[GGA-PBEsol] tetragonal Sc4RuCo [I422, tetragonal], neutral Sc_Co defect, 24-atom host supercell: DOS within ~0.4 eV of EF = 1.109 states/eV per atom
[r2SCAN meta-GGA] hexagonal GdAl3C3 [P63/mmc, hexagonal], neutral V_C defect (5-fold site), 42-atom host supercell: DOS within ~0.4 eV of EF = 0.107 states/eV per atom, spin polarisation of the electronic states near the Fermi level = 17.69 %, M_tot per cell = 43.28 μB, largest on-site spin moment = 7.058 μB
[HSE06 hybrid DFT] tetragonal BaTi4O6 [P4/mmm, tetragonal]: DOS within ~0.4 eV of EF = 0.312 states/eV per atom
[HSE06 hybrid DFT] Mg14ZrAl [Amm2], Au substituting for Mg (site 5 of 7), 1 in 28: DOS within ~0.4 eV of EF = 0.377 states/eV per atom
[MS1] L12 Fe3Pt [Pm-3m]: DOS within ~0.4 eV of EF = 0.933 states/eV per atom, spin polarisation of the electronic states near the Fermi level = -59.21 %, largest on-site spin moment = 2.869 μB; vs experiment: ordered moment = 2.7 μB (Cu3Au type, for Fe, 4.2 K, atomically ordered)
[vdW-DF2] tetragonal Ba4AgZn [P4/mmm, tetragonal], Al_Zn defect, 1/4 substitution (remark: doubtful: the average over energy may be far from the value at the Fermi level itself, and can even change the other way): DOS within ~0.4 eV of EF = 1.072 states/eV per atom
[TPSS] tetragonal W4PtCuAl10 [I4/mmm, tetragonal]: DOS within ~0.4 eV of EF = 0.352 states/eV per atom
[r2SCAN-L] trigonal dimolybdenum carbide (Mo2C) [P-31m, trigonal], Cu_Mo defect, 1/18 substitution: DOS within ~0.4 eV of EF = 0.588 states/eV per atom
[r2SCAN meta-GGA] Fe2Ga2S5, Cr substituting for Fe in a sheet, 1 in 8 (remark: not the ground state; doubtful: the cells may be in different spin or electronic states, so their differences needn't come from the stated change): DOS within ~0.4 eV of EF = 0.431 states/eV per atom
[BLYP] rhombohedral CoNi [R-3m, rhombohedral]: DOS within ~0.4 eV of EF = 1.234 states/eV per atom, spin polarisation of the electronic states near the Fermi level = -61.26 %, largest on-site spin moment = 1.598 μB; vs experiment: CoNi (alloy, Fm-3m): ordered moment = 1.8 μB (for Co, neutron diffuse scattering)
[HSE06 hybrid DFT] monoclinic PdNi3N [C2/m, monoclinic], neutral V_Ni defect (site 2 of 3), 30-atom host supercell: DOS within ~0.4 eV of EF = 0.562 states/eV per atom
[N12] tetragonal Ru4Al3B2 [P4/mmm, tetragonal], neutral V_Al defect (next to 4 Al, 2 B and 8 Ru), 36-atom host supercell: DOS within ~0.4 eV of EF = 0.419 states/eV per atom
[r2SCAN+SOC] orthorhombic AgCuIn4 [Cccm, orthorhombic]: DOS within ~0.4 eV of EF = 0.337 states/eV per atom
[GGA-PBEsol] MgRh2PdB [P4/mmm], neutral Mg-on-Rh antisite, 30-atom cell: DOS within ~0.4 eV of EF = 0.593 states/eV per atom
[rMS-RPBEl] L12 Pt3Sn, Cd_Sn defect, 1/8 substitution: DOS within ~0.4 eV of EF = 0.410 states/eV per atom
[optB86b-vdW] cubic Sr2TiAlO6 [Fm-3m, cubic], La_Sr defect, 1/8 substitution: DOS within ~0.4 eV of EF = 0.416 states/eV per atom
[SCAN] cubic ScNi4Ga [F-43m, cubic]: DOS within ~0.4 eV of EF = 0.730 states/eV per atom
[vdW-DF-cx] Ti8In [I4/mmm]: DOS within ~0.4 eV of EF = 1.280 states/eV per atom
[r2SCAN meta-GGA] tetragonal Ga5AlSn [P4/mmm, tetragonal]: DOS within ~0.4 eV of EF = 0.359 states/eV per atom
[r2SCAN+SOC] V2NbTa2C5 [R-3m]: DOS within ~0.4 eV of EF = 0.409 states/eV per atom
[r2SCAN+SOC] Ba2SnBiO6 [Fm-3m], Zr substituting for Sn, 1 in 4: DOS within ~0.4 eV of EF = 0.147 states/eV per atom
[GGA-PBEsol] WRu3Ge4 [R3], neutral Ru vacancy, 32-atom cell: DOS within ~0.4 eV of EF = 0.599 states/eV per atom
[MS-PBEl] tetragonal CaPd12Sn3 [P4/mmm, tetragonal], Pb_Sn defect (site 2 of 2), 1/6 substitution: DOS within ~0.4 eV of EF = 0.566 states/eV per atom
[BEEF-vdW] CaHf2Ir2 [Fmmm]: DOS within ~0.4 eV of EF = 0.615 states/eV per atom
[GGA-PBEsol] orthorhombic Ba3Ge2Si2 [Immm, orthorhombic], As_Si defect, 1/10 substitution: DOS within ~0.4 eV of EF = 0.557 states/eV per atom
[GGA-PBEsol] tetragonal PdNiGe [P4/nmm, tetragonal], Si_Ge defect, 1/8 substitution: DOS within ~0.4 eV of EF = 0.221 states/eV per atom
[r2SCAN meta-GGA] hexagonal diplatinum silicide, Al_Pt defect (11-fold site), 5.56% Al substitution: DOS within ~0.4 eV of EF = 0.183 states/eV per atom
[r2SCAN+SOC] TaSiC2 [Cm]: DOS within ~0.4 eV of EF = 0.279 states/eV per atom
[GGA-PBEsol] tetragonal Mg4AuO5 [I4/m, tetragonal]: DOS within ~0.4 eV of EF = 0.163 states/eV per atom
[MS-PBEl] tetragonal WRu5Al4 [P4/mmm, tetragonal]: DOS within ~0.4 eV of EF = 0.652 states/eV per atom
[r2SCAN meta-GGA] cubic Na3AuIn2 [Fd-3m, cubic], neutral V_Au defect, 24-atom host supercell: DOS within ~0.4 eV of EF = 0.338 states/eV per atom
[r2SCAN meta-GGA] Hf3Cu2Zn9 [C2/m], neutral O interstitial, 28-atom cell: DOS within ~0.4 eV of EF = 0.342 states/eV per atom